First-principles data

HgZn$_{2}$STe$_{2}$ (P3m1) was studied in Stillinger-Weber (force field), where its lowest zone-centre optic mode frequency (negative when imaginary) equals 43.14 1/cm. rock-salt yttrium phosphide (Fm-3m) was studied in LAK, where its volume equals 23.5 Å3/atom. Experiment gives YP (Fm-3m) a volume of 22.69 Å³/atom (diffraction). ZrHfN (Cmmm) was studied in vdW-DF-cx, where its N(E) within ~0.2 eV of E$_{F}$ equals 0.469 states/eV per atom. Within LDA, In$_{4}$S$_{3}$Te$_{3}$ (C2/m) (ε$_{biax}$ = -1% in the (100) plane) is found to have a N(E) within ~0.2 eV of E$_{F}$ of 0.154 states/eV per atom. Within SCAN, GeNbAsO$_{6}$ (P312) is found to have a formation enthalpy of -1.75 eV/atom. NiCo$_{2}$PtSi$_{4}$ (Pm) was studied in MACE-MPA-0 (machine-learned potential), where its volume equals 12.7 Å3/atom. A 2D sheet of WSeTe was studied in r²SCAN, where its calculated bandgap energy equals 1.30 eV. Ti$_{2}$ZrPb$_{3}$O$_{9}$ (Pmm2) (+1.5% [100] uniaxial strain) was studied in PBEsol, where its hole effective mass (harmonic mean over directions) equals 0.503 m_0, its energy difference ΔE with respect to the unstrained lattice equals 1.346 meV atom⁻¹ and its uniaxial stress (+ tensile, − compressive) equals 2.245 GPa. V$_{2}$LiO$_{5}$ (Pmn2$_{1}$) was studied in PBE+U, where its largest single-site spin moment (m$_{max}$) equals 1.020 Bohr magnetons. Within LDA, O3-LCO (+1.5% [0001] uniaxial strain) is found to have a lowest zone-centre optic mode frequency (negative when imaginary) of 244.9 1/cm. 2H-SiGe was studied in r²SCAN, where its lowest zone-centre optic mode frequency (negative when imaginary) equals 77.39 1/cm. Within PBEsol, EuZnSi (Immm) (-1.6% biaxial strain in the (100) plane) is found to have a maximum distance from Eu to its first-shell neighbors of 3.143 Å. Within LDA, stannite HgCu$_{2}$GeS$_{4}$ (+2.25% [110] uniaxial strain) is found to have a calculated bandgap energy of 0.00 eV. Measurements on unstrained HgCu2GeS4 (high-temperature orthorhombic, Pmn21) find a band gap of 1.6 eV. Within PBEsol, Cr$_{3}$MnLi$_{2}$O$_{8}$ (P6$_{3}$mc) is found to have a total magnetic moment per atom of 0.79 μB/atom. A 2D sheet of Sb$_{2}$TaNbSe$_{8}$ was studied in PBEsol, where its WF equals 5.21 eV. Within PBEsol, Cu (copper) (Fm-3m) is found to have a volume of 11.4 Å3/atom. When Cu (Fm-3m) is measured, the volume is 11.81 Å³/atom (diffraction). SnCdO$_{2}$ (P4/nmm) was studied in PBE+D3(BJ), where its volume equals 16.2 Å3/atom. NbSnBaKO$_{6}$ (F-43m) was studied in MACE-MPA-0 (machine-learned potential), where its volume equals 14.0 Å3/atom. Ag$_{8}$S (Immm) was studied in rev-vdW-DF2, where its N(E) within ~0.2 eV of E$_{F}$ equals 0.176 states/eV per atom. Within PBEsol, Ti$_{3}$SiO$_{8}$ (C2/m) (ε$_{biax}$ = +1% in the (001) plane) is found to have an energy difference ΔE with respect to the unstrained lattice of 2.024 meV atom⁻¹ and a direction-averaged in-plane stress σ$_{ip}$ (positive for tension) of 3.579 GPa. Within PBE, Ge2Zn2SeTe3 (P4/mmm) is found to have a volume of 24.5 Å3/atom. Within PBE, TaScBa$_{2}$O$_{6}$ (P4/mmm) is found to have a volume of 14.4 Å3/atom. Within PBE, PtNi3 (C2/m) (+1% uniaxial strain along [010]) is found to have a N(E) within ~0.2 eV of E$_{F}$ of 1.633 states/eV per atom, a DOS spin polarization near E$_{F}$ of -68.81 %, a largest single-site spin moment (m$_{max}$) of 0.700 Bohr magnetons, an energy difference ΔE with respect to the unstrained lattice of 0.681 meV atom⁻¹ and a uniaxial stress (+ tensile, − compressive) of 1.849 GPa. Within r²SCAN, Ca$_{4}$PBiO (I4mm) is found to have a lowest zone-centre optic mode frequency (negative when imaginary) of 82.35 1/cm. BaSrTi$_{2}$O$_{6}$ (BST50) (Pmm2) was studied in PBE, where its volume equals 12.8 Å3/atom. Sn$_{3}$Si$_{7}$ (R3m) (ε$_{biax}$ = -1.6% in the (0001) plane) was studied in r2SCAN+rVV10, where its energy difference ΔE with respect to the unstrained lattice equals 6.837 meV atom⁻¹ and its direction-averaged in-plane stress σ$_{ip}$ (positive for tension) equals -2.912 GPa. WAlGaO$_{6}$ (P-42$_{1}$m) (ε$_{biax}$ = -0.5% in the (001) plane) was studied in SevenNet-0+D3(BJ) (machine-learned potential), where its energy difference ΔE with respect to the unstrained lattice equals 0.545 meV atom⁻¹ and its direction-averaged in-plane stress σ$_{ip}$ (positive for tension) equals -1.719 GPa. VSnS4 (P2/m) (-3% biaxial strain in the (100) plane) was studied in PBE+D3(BJ), where its volume equals 19.0 Å3/atom. GeV2Te4 (I-4m2) was studied in PBEsol, where its volume equals 24.9 Å3/atom. GaBiS$_{3}$ (R3c) (lattice fixed to that of BiInS$_{3}$) was studied in PBEsol+D3, where its calculated bandgap energy equals 0.80 eV. Within HSE06@PBE, cristobalite-type BAsO4 (I-4) (+2% biaxial strain in the (110) plane) is found to have a calculated bandgap energy of 6.44 eV. Al$_{7}$As$_{4}$Sb$_{3}$ (R3m) (ε$_{biax}$ = +0.5% in the (0001) plane) was studied in LDA, where its calculated E$_{g}$ (direct) equals 0.718 eV.